We ran r2SCAN meta-GGA on Fe2Co3 (I4/mmm) and found that its atomic volume is 11.3 A^3/atom.
We ran r²SCAN+rVV10 on MoTeSe (P63mc) and found that its atomic volume is 23.0 A^3/atom.
In experiments on CaNiIn4 (Cmcm), the volume is 22.13 Å³/atom (diffraction). We ran r2SCAN meta-GGA on CaNiIn4 (Cmcm) and found that its atomic volume is 22.4 A^3/atom.
When CaGeTe2 (R-3m) is calculated with r²SCAN+rVV10, the atomic volume is 29.4 A^3/atom.